Computed values

palladium ditelluride (PdTe2) (P-3m1, #164)
functional: SCAN
calculated band gap E_g: 0.00 eV
measured: band gap 0 eV (a metal, no gap)

tetrachlorostannane (SnCl4) (I4/mmm, #139)
functional: LDA
mean atomic volume: 24.6 Å³/atom

Ag2AlInTe4 (I-4, #82)
functional: LDA
formation enthalpy: -0.23 eV/atom

MgO (Fm-3m), +4.5% shear strain between [001] and [110]
functional: PBEsol
calculated band gap E_g: 4.45 eV
measured: unstrained MgO (Fm-3m): band gap 7.8 eV

Au2AgIn (P3m1, #156)
functional: LDA
mean atomic volume: 17.7 Å³/atom

zinc-blende mercury(II) sulfide
functional: PBE
mean atomic volume: 27.0 Å³/atom
measured: volume 25.05 Å³/atom (diffraction)

TiNb2Al (P4/mmm)
functional: r2SCAN
lowest zone-center optical phonon frequency (negative if imaginary): 137.1 cm^-1

Mg2Si (Fm-3m)
functional: PET-MAD-S 1.6+D3(BJ) (machine-learned potential)
mean atomic volume: 20.8 Å³/atom
measured: volume 21.34 Å³/atom (diffraction)

rock-salt lead monoselenide (Fm-3m, #225), biaxially strained by -2.4% in the (001) plane
functional: PBEsol
mean atomic volume: 27.1 Å³/atom
measured: unstrained PbSe (Fm-3m): volume 28.71 Å³/atom (diffraction)

PtRh (P-3m1, #164)
functional: PBEsol
electron-phonon resistivity at 300 K: 13.6 μΩ cm

HfZrNb2N4 (P-6m2, #187)
functional: PBEsol
C33: 600.9 GPa
C44: 145.8 GPa
VRH Poisson's ratio: 0.262
v_L (polycrystal): 7.403 km s⁻¹
transverse sound velocity v_t of the polycrystalline aggregate: 4.205 km s⁻¹
Debye temperature (elastic): 626.3 K

wurtzite zinc monoxide, at 6 GPa
functional: PET-MAD-S 1.6 (machine-learned potential)
mean atomic volume: 11.4 Å³/atom
measured: ZnO (P63mc) at ambient pressure: volume 11.90 Å³/atom (298 K, diffraction)